Pb8Se7Te in C2/m, monoclinic was studied in r²SCAN, where its cell volume per atom equals 30.1 Å³/atom.
Experimentally, unstrained ZnS (phase not stated) has a hole mass of 0.58 m_e. Within PBEsol+D3(BJ), 8H-zinc sulfide (biaxial ε∥ = +1%, (0001) plane) is found to have a hole conductivity effective mass (directional harmonic mean) of 0.399 m0.
Nb7Fe6 μ phase was studied in PBEsol, where its volumetric mass density equals 8.944 g/cm3, its average nearest-neighbor distance ⟨dNN⟩ equals 2.528 angstrom, its length of lattice vector a equals 4.909 angstrom, its c-axis lattice parameter equals 26.30 angstrom and its average distance from the Nb site to the atoms in its nearest-neighbour shell equals 2.828 angstrom.
Measurements on GaP (P63mc) find a = 3.842, c = 6.335 Å (nanostructure, synchrotron X-ray diffraction). Measurements on GaP (cubic, F-43m) find a density of 4.138 g/cm³ (300 K). Within PBEsol, wurtzite gallium phosphide is found to have a length of lattice vector a of 3.832 angstrom, a c-axis lattice parameter of 6.317 angstrom, a volumetric mass density of 4.163 g/cm3 and an average nearest-neighbor distance ⟨dNN⟩ of 2.351 angstrom.
Within LDA, V3NbC4 in Cmmm, orthorhombic is found to have a near-Fermi-level density of states (DOS, window half-width ≈ 0.2 eV) of 0.500 states/eV per atom.
HgZn5Se2Te4 in P3m1, trigonal was studied in PBEsol (remark: doubtful: the gap is so narrow that the bands may be inverted), where its hole conductivity effective mass (directional harmonic mean) equals 0.129 m0.
Within PBEsol, Zr3CN2 in P-3m1, trigonal (biaxial ε∥ = -1.5%, (11-20) plane) is found to have a cell volume per atom of 11.9 Å³/atom.
MgS2 in R-3m (started as R-3m) was studied in PBE, where its lowest optical phonon frequency at Γ (imaginary shown as negative) equals 164.1 1/cm.